Calculated properties

We ran PBE+D3(BJ) on hafnium diselenide (space group P6_3mc) (same cell size and shape as HfS2) and found that its B0 is 70 GPa.
We ran DFT (PBEsol) on ZrTiPd2Si4 (space group Pm) (+3% shear strain between [010] and [001]) and found that its average nearest-neighbour interatomic distance is 2.470 Å, its minimum first-shell distance around Pd is 2.467 Å and its distance from palladium to the furthest atom in its first coordination sphere is 2.790 Å.
When Ba2SnTiO6 (space group P4/mmm) (-0.8% biaxial strain in the (001) plane) is calculated with DFT (PBE), the V/N is 14 Å3/atom.
When Hf5TaN6 (space group P2/m) is calculated with DFT (PBEsol), the calculated E_gap is 0.0 eV.
We ran MACE-MPA-0 (machine-learned potential) on VCoNiSi6 (space group I4mm) (biaxial ε∥ = +1%, (001) plane) and found that its V/N is 14 Å3/atom.
When a two-dimensional crystal of chromium tribromide is calculated with DFT (PBEsol), the lattice parameter along the a axis is 6.292 Å, the average nearest-neighbour interatomic distance is 2.479 Å and the thickness d from the bottommost to the topmost atom is 2.838 Å.
We ran PET-OMAD-S+D3(BJ) (machine-learned potential) on 2H-AgInO2 (space group P63/mmc) and found that its frequency of the lowest Γ-point optical mode (negative values denote imaginary frequencies) is 23.53 cm-1.
We ran DFT (PBE) on MgSc2C2 (space group P-3m1) and found that its formation energy from the elements is -0.2 eV atom⁻¹.
We ran DFT-LDA on NbW2MoS8 (space group P-6m2) (remark: doubtful: it includes the strain energy of another functional's geometry) and found that its formation energy from the elements is -1.1 eV atom⁻¹.
We ran DFT (PBEsol) on CdZnSeTe (space group R3m) (on the lattice of MgZnSeTe) and found that its average nearest-neighbour interatomic distance is 2.514 Å and its average Cd-site bond length (4 nearest neighbors) is 2.655 Å.
When Ni3In2Bi2 (space group C2/m) is calculated with CHGNet 0.3.0 (machine-learned potential), the V/N is 20 Å3/atom.
We ran PBE+D3(BJ) on Ga5AlP4As2 (space group Cm) (remark: doubtful: it includes the strain energy of another functional's geometry) and found that its formation energy from the elements is -0.4 eV atom⁻¹.
We ran rev-vdW-DF2 on gallium nitride (space group P6_3/mmc) (at 3 GPa) and found that its V/N is 14 Å3/atom. Experiment gives GaN (P63mc) at ambient pressure a volume of 11.52 Å³/atom (diffraction).
We ran DFT (PBEsol) on YSc2In2N5 (space group Cm) (biaxial ε∥ = +1%, (001) plane) and found that its harmonic average of the effective mass of holes over crystal directions is 0.709 m₀, its strain energy is 2.555 meV per atom and its average in-plane normal stress (+ tensile, − compressive) is 3.412 GPa.
When NaSbTe2 (space group R-3m) (+3.6% uniaxial deformation along [0001], cell otherwise fixed) is calculated with DFT (PBEsol), the strain energy is 4.328 meV per atom and the uniaxial stress σ (positive in tension) is 1.363 GPa.
When WMo3Te8 (space group Imm2) (uniaxially strained by +3.6% along [001]) is calculated with rev-vdW-DF2, the calculated direct gap Eg,dir is 0.857 eV.
We ran PBE+D3(BJ) on MgAl2SiO6 (space group P-3m1) and found that its calculated E_gap is 1.5 eV.
When a two-dimensional crystal of indium(III) bromide is calculated with PBE0@PBE, the conduction band minimum below the vacuum level is 3.6 eV.
When In2TeSe (space group R3m) (biaxial ε∥ = -4.5%, (0001) plane) is calculated with PBE+D3(BJ), the electron band mass is 0.09 m₀.
We ran DFT (PBE) on HfNiGe (space group F-43m) and found that its V/N is 17 Å3/atom.
When TiMoS2Se2 (space group P3m1) is calculated with PBE+D3(BJ), the V/N is 19 Å3/atom.
When 6H-silicon carbide is calculated with DFT (PBE), the lattice parameter along the a axis is 3.094 Å, the c is 15.18 Å, the volumetric mass density is 3.175 g/cc, the average nearest-neighbour interatomic distance is 1.894 Å, the minimum first-shell distance around C is 1.893 Å and the distance from carbon to the furthest atom in its first coordination sphere is 1.903 Å. Experiment gives it a = 3.08, c = 15.12 Å (6H, 298 K) and a density of 3.217 g/cm³ (6H, X-ray).
When BaSc2ZrO6 (space group P4/mmm) is calculated with PW91, the calculated E_gap is 1.3 eV.
We ran PW91 on R8 Si (space group R-3) and found that its B0 is 81 GPa. Experimentally, Si (R-3) has a bulk modulus of 108 GPa (Si-XII (r8), pressure derivative fixed at 5, compression).